Calculated properties

compound, space group, system, theory, remark, result, experiment
LaFe4P12, Im-3, "+2.25% biaxial strain in the (001) plane, other dimensions held", LDA, -, ΔE vs. the undeformed cell 18.11 meV atom⁻¹; direction-averaged in-plane stress σip (positive for tension) 8.956 GPa, -
TaCuAl2, I-4m2, -, MACE-MPA-0 (machine-learned potential), -, formation energy -0.2 eV atom⁻¹, -
HfNbO4, I41md, -, SevenNet-l3i5 (machine-learned potential), -, mean atomic volume 13 Å³/atom, -
Ga2NAs, P-4m2, -, PET-OMAD-S (machine-learned potential), -, mean atomic volume 16 Å³/atom, -
α-MnTe, P63/mmc, +2.4% biaxial strain in the (0001) plane, WC, -, magnetic moment 0.0 μ_B/atom, -
Cd2SeTe, R3m, -, PET-OMat-S+D3(BJ) (machine-learned potential), -, mean atomic volume 32 Å³/atom, -
CdSb, Pbca, "biaxial ε∥ = -1.5%, (001) plane", MACE-MPA-0+D3(BJ) (machine-learned potential), -, ΔE vs. the undeformed cell 3.137 meV atom⁻¹; direction-averaged in-plane stress σip (positive for tension) -1.165 GPa, -
PbTiBr6, R3, -, PET-OMat-S+D3(BJ) (machine-learned potential), -, elastic constant C44 6.51 GPa; Poisson's ratio νH in the Hill approximation 0.290, -
SrBaZr2O6, Fm-3m, -, rigid-ion Morse (force field), -, G_VRH 102.8 GPa; aggregate Young's modulus Y (VRH) 259.2 GPa; elastic constant C11 387.6 GPa; elastic constant C12 77.61 GPa; elastic constant C44 77.60 GPa; Poisson's ratio νH in the Hill approximation 0.261, -
ZrSiS, P4/nmm, "biaxial ε∥ = -0.8%, (110) plane", PBEsol, -, mean atomic volume 16 Å³/atom, unstrained ZrSiS (P4/nmm): volume 16.86 Å³/atom (diffraction)
HfSn3O8, Cmmm, -, LDA, -, theoretical Eg (direct) 1.032 eV, -
fcc Co, -, [111] axis strained uniaxially by +0.5%, LDA, -, density of states N(E) averaged over approximately EF ± 0.2 eV 1.285 states/eV per atom; Fermi-surface average of vF 3.421 10⁵ m/s; spin polarization near the Fermi level -49.66 %; largest single-site spin moment (m_max) 1.491 μB; ΔE vs. the undeformed cell 0.400 meV atom⁻¹; uniaxial tensile stress (negative in compression) 2.348 GPa, "Co (cubic close-packed (fcc), nanocrystalline, Fm-3m): ordered moment 1.8 μB (film, 21.6 nm, for Co, 300 K, SQUID magnetometry)"
MoSSe, -, "sheet, +1.5% biaxial strain in its plane", HSE06@PBE, -, theoretical Eg (direct) 1.792 eV, -
ZrOS, P-4m2, under 15 GPa pressure, r2SCAN, -, theoretical band gap 2.3 eV, -
Lu2O3, P-3m1, -, PBEsol, -, mean atomic volume 12 Å³/atom, Lu2O3 (I213): volume 14.02 Å³/atom (diffraction)
YNbPtZn, Pm, "biaxial ε∥ = -1%, (001) plane", PBE, -, maximum distance from Nb to its first-shell neighbors 3.377 Å; out-of-plane strain ε⊥ for the (001) orientation 1.174 %, -
GeHf5N8, F-43m, -, r2SCAN, doubtful: it includes the strain energy of another functional's geometry, formation energy -1.5 eV atom⁻¹, -
ScTaMo2, P2/m, +2% biaxial strain in the (001) plane, PBE, -, density of states N(E) averaged over approximately EF ± 0.2 eV 1.028 states/eV per atom; Fermi-surface average of vF 3.931 10⁵ m/s; ΔE vs. the undeformed cell 10.62 meV atom⁻¹; direction-averaged in-plane stress σip (positive for tension) 4.768 GPa, -
RhAuGe2, Pmn21, -, PBE, -, density of states N(E) averaged over approximately EF ± 0.2 eV 0.309 states/eV per atom, -
Co2NiSn2S2, C2/m, -, PBE, -, a-axis length 9.312 Å; cell length b 5.468 Å; unit-cell edge length c 5.437 Å; calculated density 7.030 g/cm3; mean nearest-neighbour distance 2.329 Å; interaxial angle β in the conventional cell 125.3 degrees, -
FeMn3Te4, C2/m, -, PBE, -, calculated density 6.760 g/cm3; mean nearest-neighbour distance 2.805 Å; a-axis length 14.26 Å; cell length b 4.100 Å; unit-cell edge length c 7.029 Å; interaxial angle β in the conventional cell 119.1 degrees, -
CuPt-ordered In2AsSb, R3m, -, PBE, doubtful, density of states N(E) averaged over approximately EF ± 0.2 eV 0.045 states/eV per atom, -
LiRhPtBi, F-43m, under 3 GPa pressure, rSCAN, -, Fermi-surface average of vF 3.156 10⁵ m/s, -
AlB2-type MgB2, -, -, r2SCAN, -, elastic constant C13 28.89 GPa; elastic constant C33 289.7 GPa; elastic constant C44 81.84 GPa; Poisson's ratio νH in the Hill approximation 0.159; polycrystalline P-wave velocity 11.23 km s⁻¹; aggregate shear-wave velocity VS 7.149 km s⁻¹, "Poisson's ratio 0.183 (ceramic, resonant ultrasound spectroscopy)"